Benchmark for YPS4 (I41/acd)

Volume: calculated: hybrid DFT (HSE06) 22.98 Å³/atom; DFT (r2SCAN) 22.94 Å³/atom; r2SCAN+rVV10 22.49 Å³/atom | expt.: 22.47 Å³/atom (diffraction)